We ran r²SCAN+D3(BJ) on C₅H₅NTe₃ (space group P1̄) ((001)-plane biaxial strain: -1.2%) and found that its volume is 14.7 Å³/atom.
We ran MACE-MPA-0+D3(BJ) (machine-learned potential) on Li9NTe3 (space group Pm-3m) and found that its volume is 16.1 Å³/atom.
We ran r2SCAN on CaNb₂S₆ (space group C2/m) and found that its volume is 24.5 Å³/atom.
When Ba₆Au₃Sb₂As (space group C2/m) (Immm configuration) is calculated with PET-OMat-S (machine-learned potential), the volume is 35.0 Å³/atom.
When CsPbI₃ (space group Cmcm) ((001)-plane biaxial strain: -0.8%) is calculated with PET-OMAD-S (machine-learned potential), the volume is 43.6 Å³/atom. In the lab, unstrained CsPbI3 (Pnma) shows a volume of 44.39 Å³/atom (293 K, diffraction).
We ran PET-MAD-S 1.6+D3(BJ) (machine-learned potential) on CH₄ (space group I4̄3m) and found that its volume is 9.3 Å³/atom.
We ran PBEsol on CoNiPt₂ (space group P6̄m2) and found that its volume is 13.1 Å³/atom.
When Y₃InAlN₅ (space group R3m) is calculated with PET-OMat-S (machine-learned potential), the volume is 13.1 Å³/atom.
When W₃GaC₂ (space group P6₃/mmc) is calculated with PBEsol, the volume is 12.2 Å³/atom.
We ran r²SCAN+SOC on Pb₂CdSnS₄ (space group R3̄m) and found that its volume is 24.4 Å³/atom.
When Pd4SnSb (space group P4mm) is calculated with LDA, the volume is 17.0 Å³/atom.
We ran PET-OMAD-S (machine-learned potential) on CaY₃Al₈ (space group R3m) and found that its volume is 20.0 Å³/atom.
We ran HSE06 on beta-TeO₃ (uniaxially strained by -2.4% along [0001]) and found that its volume is 11.5 Å³/atom. In experiments on unstrained TeO3 (R-3c), the volume is 11.27 Å³/atom (diffraction).
When ordered Hg₀.₅Zn₀.₅S₀.₅Se₀.₅ (space group P3m1) is calculated with PBEsol, the volume is 23.9 Å³/atom.
When Ca₃SiO (space group Imma) is calculated with SOGGA, the volume is 20.2 Å³/atom. Measurements on Ca3SiO (Pnma) find a volume of 20.98 Å³/atom (diffraction).
We ran PET-MAD-S 1.6 (machine-learned potential) on Ba4SnF10 (space group I4/m) and found that its volume is 19.0 Å³/atom.
When MnAl (space group P4/mmm) is calculated with MS-PBEl, the volume is 13.3 Å³/atom.
When ordered ZnSe₀.₅S₀.₅ (space group P4̄m2) is calculated with PBEsol+U+D4, the volume is 20.5 Å³/atom.
We ran r2SCAN on Cu3NiSe2S2 (space group Cmm2) and found that its volume is 19.4 Å³/atom.
When LiAl2NbO6 (space group R3) is calculated with MACE-MPA-0 (machine-learned potential), the volume is 9.9 Å³/atom.
When ordered PbS₀.₆₂₅Se₀.₃₇₅ (space group C2/m) (C2/m configuration, 38% heteroatomic pairs) is calculated with PET-OMat-S (machine-learned potential), the volume is 28.2 Å³/atom.
When LaLuNi₄Ga₂ (space group P6̄m2) is calculated with HSE06, the volume is 16.9 Å³/atom.
We ran r2SCAN on WO₃ (space group Pbcn) and found that its volume is 13.5 Å³/atom. In experiments on WO3 (P21/c), the volume is 13.24 Å³/atom (diffraction).
When WAl₈ (space group I4/mmm) ((001)-plane biaxial strain: +1%) is calculated with r²SCAN+rVV10, the volume is 15.7 Å³/atom.
When ZrPd₅Ga (space group P4/mmm) (uniaxially strained by -1% along [001]) is calculated with PET-OMat-S (machine-learned potential), the volume is 16.5 Å³/atom.
When Fe₅Al₃ (space group Im3̄m) is calculated with r2SCAN (remark: doubtful), the volume is 12.5 Å³/atom.
When MgZnSe2 (space group P3m1) (+3% uniaxial strain along [0001]) is calculated with r2SCAN, the volume is 24.8 Å³/atom.
When LaMgGa (space group P6₃/mmc) is calculated with HSE06, the volume is 26.0 Å³/atom. In experiments on LaMgGa (P-62m), the volume is 25.56 Å³/atom (diffraction).
When CaGaAlSe₃Te (space group P1) is calculated with PBEsol, the volume is 27.3 Å³/atom.
When MnCo3Al2Ga2 (space group P4/mmm) (P4/mmm order with 25% unlike pairs) is calculated with PBEsol, the volume is 11.7 Å³/atom.
We ran rev-vdW-DF2 on MnCl₃ (space group R3̄) and found that its volume is 22.5 Å³/atom.
When AgAl₃ (space group P6₃/mmc) is calculated with r2SCAN, the volume is 17.9 Å³/atom.